(11-20)-oriented AuCu surface [P-6m2], d_slab = 8.6 Å by GGA-PBEsol → WF 4.91 eV
CrP, (100) film, ≈8 Å thick, P → Sb substitution at the outermost P sites by GGA-PBE → WF 4.44 eV
ordered Zr0.5Ti0.5Te1.5Se0.5, sheet by GGA-PBE → WF 4.91 eV
(100)-oriented BaFe2S4 surface [I4/m], d_slab = 3.6 Å by r²SCAN+rVV10 (remark: doubtful) → WF 4.41 eV
(110)-oriented WGe2 surface [I4/mmm], d_slab = 9.4 Å by GGA-PBE → WF 4.38 eV
(100)-oriented rutile CrO2 surface [P4_2/mnm], d_slab = 4.4 Å by DFT-LDA → WF 6.01 eV
(110)-oriented half-Heusler HfNiSi surface, d_slab = 10.1 Å by GGA-PBEsol → WF 4.08 eV
(101)-oriented Ir2Cu surface [I4/mcm], d_slab = 5.3 Å by GGA-PBE → WF 5.11 eV
Nb [Im-3m], (110) surface, 18.7 Å film by r²SCAN → WF 4.59 eV; vs measured: work function = 4.63 eV ((110) face)
(110)-oriented Mn2ZnAl surface [P4/mmm], d_slab = 7.7 Å by GGA-PBE → WF 4.08 eV
(100)-oriented HfNi2GaAs surface [I4mm], d_slab = 5.7 Å by GGA-PBE → WF 4.36 eV
(110)-oriented HfNbC2 surface [P4/mmm], d_slab = 9.1 Å by r²SCAN → WF 3.48 eV
CaBAs [C2/m], (010) surface, 5.3 Å film by GGA-PBEsol → WF 3.23 eV
(11-20)-oriented GeSiCSn surface [R3m], d_slab = 5.7 Å by GGA-PBE → WF 4.77 eV
Rb3PtO2 [P42/mnm], (100) surface, 6.5 Å film by GGA-PBE → WF 2.07 eV
(100)-oriented NiCu2 surface [C2/m], d_slab = 15.2 Å by GGA-PBE → WF 4.41 eV
(100)-oriented ordered Hf0.75Zr0.25N surface [Imm2], d_slab = 6.3 Å by GGA-PBE → WF 3.91 eV
(010)-oriented Ti2Al2CN surface [Imm2], d_slab = 6.2 Å by GGA-PBEsol → WF 3.85 eV
Zr4AgCu [C2/m], (100) surface, 5.7 Å film by r²SCAN → WF 3.81 eV
(0001)-oriented Co3Si surface [P6_3/mmc], d_slab = 7.8 Å by r²SCAN+rVV10 → WF 5.01 eV
(010)-oriented TiMoGe2 surface [P-6m2], d_slab = 7.6 Å by r²SCAN → WF 4.06 eV
(110)-oriented B2 NiMn surface [Pm-3m], d_slab = 6.1 Å by GGA-PBEsol → WF 4.68 eV
(11-20)-oriented NbVN2 surface [P3m1], d_slab = 6.2 Å by GGA-PBE → WF 4.15 eV
(001)-oriented OsSbSe surface [P2_1/c], d_slab = 11.8 Å by r²SCAN → WF 4.70 eV
fcc Ca [Fm-3m], (110) surface, 5.8 Å film by PBE+D3(BJ) → WF 2.82 eV; vs measured: Ca (Fm-3m): work function = 2.87 eV
(111)-oriented Ni surface [Fm-3m], d_slab = 6.1 Å by GGA-PBE → WF 5.01 eV; vs measured: work function = 5.35 eV (fcc, (111) face)
(010)-oriented TiTaAl4 surface [Amm2], d_slab = 5.8 Å by r²SCAN → WF 4.31 eV
(010)-oriented RbCuBr3 surface [Pbcn], d_slab = 18.3 Å by DFT-LDA (remark: not the ground state; doubtful) → WF 5.07 eV
(110)-oriented TiGeSi surface [F222], d_slab = 8.4 Å by GGA-PBE → WF 3.77 eV
Ti3NbN4 [I4/mmm], (100) surface, 4.3 Å film by GGA-PBE → WF 2.69 eV
(100)-oriented CoPd surface [Pmmn], d_slab = 5.3 Å by GGA-PBEsol → WF 4.66 eV
(111)-oriented L12 PtNi3 surface [Pm-3m], d_slab = 4.2 Å by PW91 → WF 4.97 eV